Computed values

1. Li2O in Fm-3m, +2% biaxial strain in the (111) plane: LAK (remark: doubtful) lowest optical phonon frequency at Γ (imaginary shown as negative) 448.9 cm-1
2. Ba4O10Ti3 in Cmce, no. 64, -2.4% strain applied along the [010] axis: PBEsol theoretical E_g^dir 1.808 eV
3. Ge3Si2Sn in P3m1, no. 156, +1% equibiaxial strain in (0001): PBEsol cell parameter a 4.089 Å, c-axis length 9.916 Å, ρ 4.543 g/cm³, nearest-neighbor distance averaged over all atoms 2.438 Å, minimum first-shell distance around Ge 2.386 Å, longest Ge bond length in the first coordination shell 2.643 Å
4. BaFe2HfO6 in P4/mmm, no. 123: PBE DOS within ~0.2 eV of E_F 0.524 states/eV per atom, spin polarization around the Fermi energy -52.10 %, maximum spin magnetic moment on a single atom 1.843 μB
5. ordered HgBr0.5I0.5 in I4mm, no. 107: HSE06@PBE theoretical energy band gap 2.57 eV
6. α-quartz GeO2 in P3221: PET-OMat-S (machine-learned potential) volume per atom 14.4 Å^3/atom [measured: volume 13.53 Å³/atom (diffraction)]
7. ordered Mg0.25Zn0.75O in Pmm2, no. 25, +0.8% strain applied along the [100] axis: PBE total energy per atom referenced to zero strain 0.260 meV/atom, uniaxial stress (tension positive) 0.925 GPa
8. Fe2Mn2Ni3Pd in Pmmm, no. 47, +1.5% strain applied along the [010] axis: AM05 magnetic moment 1.84 Bohr magnetons per atom
9. KYS2 in R-3m, -1.5% uniaxial strain along [1-100]: PBE lowest optical phonon frequency at Γ (imaginary shown as negative) 99.65 cm-1, ε_∞ (isotropic average) 4.803, n_avg (long-wavelength limit, mean over directions) 2.192
10. GeN4Si2 in P21/m, no. 11, -1.5% equibiaxial strain in (001): PBEsol cell parameter a 7.626 Å, b 2.920 Å, c-axis length 7.813 Å, ρ 4.035 g/cm³, nearest-neighbor distance averaged over all atoms 1.741 Å, minimum first-shell distance around Ge 1.808 Å
11. Ni3Pt2Ru3 in P4mm, no. 99: PBEsol formation energy from the elements 0.02 eV per atom
12. SiO2 in Ima2, +3% shear strain between [001] and [100]: LDA theoretical E_g^dir 6.678 eV [measured: unstrained SiO2 (P42/mnm): optical gap 8.75 eV (single crystal, 290 K, optical absorption threshold)]